Formula; Space group; Case; Method; Remark; Result; experiment
Mg3Zn3S4Te2; P3m1, trigonal; -; PET-OMat-S (machine-learned potential); -; cell volume per atom 25 Å^3/atom; -
Sr2Ti2Sb2OF2; I4/mmm, tetragonal; +2% (001) biaxial strain; GGA-PBEsol; -; "mean density of states in a window of roughly ±0.2 eV centred on EF 0.423 states/eV per atom; E(ε) − E(0) 7.168 meV/atom; average in-plane stress (tensile positive) 3.053 GPa"; -
Sr3WS6; C2/m, monoclinic; -; HSE06; doubtful: it includes the strain energy of another functional's geometry; ΔHf -1.4 eV atom⁻¹; -
okayamalite (Ca2B2SiO7); -; uniaxial strain ε = +2% along [100]; r²SCAN; -; cell volume per atom 10 Å^3/atom; unstrained Ca2B2SiO7 (P-421m): volume 10.19 Å³/atom (diffraction)